Calculated properties

HSE06 run on orthorhombic BN (Fmm2) (remark: doubtful: it includes the strain energy of another functional's geometry) finished: energy difference ΔE with respect to the P63/mmc phase = 1.02 meV atom⁻¹
LDA run on orthorhombic Zr3P2O3 (Cmcm) (remark: doubtful: it includes the strain energy of another functional's geometry) finished: heat of formation = -2.28 eV/atom
PET-OMat-S (machine-learned potential) run on Rb2PdSSe (Imm2) finished: compression modulus = 28 GPa
PBE0 run on monoclinic Bi2O2S (C2/c) finished: computed band gap = 2.68 eV
r2SCAN run on anti-La2O3-type Mg3Sb2, uniaxial strain ∥ [0001]: +1% finished: cell volume per atom = 26.3 Å^3/atom; vs measured: unstrained Mg3Sb2 (P-3m1): volume = 26.18 Å³/atom (diffraction)
optB88-vdW run on monoclinic AgAuGe2Se2S4 (Cm) (remark: doubtful: the cell and its end members may not have kept one structure) finished: mixing enthalpy with respect to C2/m AgGeSeS2 and C2/m AuGeSeS2 = -9.524 meV atom⁻¹
LDA run on rhombohedral CdHg3STe3 (R3m) finished: compression modulus = 49 GPa
LDA run on hexagonal ZrGa2 (P6/mmm), [0001]–[11-20] shear strain: +3% (remark: doubtful) finished: average Fermi velocity = 4.743 10⁵ m/s